Simulation summary

SeSnO4 (Cmmm) by PBEsol => average volume per atom 12.0 Å³/atom
zirconium(IV) selenide (No. 14) by PET-OMAD-S (machine-learned potential) => average volume per atom 22.4 Å³/atom
LuOs2Si2 (I4/mmm) by r2SCAN => average volume per atom 16.3 Å³/atom
iridium(IV) oxide (No. 136), P = 2 GPa by PBEsol => average volume per atom 10.5 Å³/atom; vs measured: IrO2 (P42/mnm) at ambient pressure: volume = 10.68 Å³/atom (diffraction)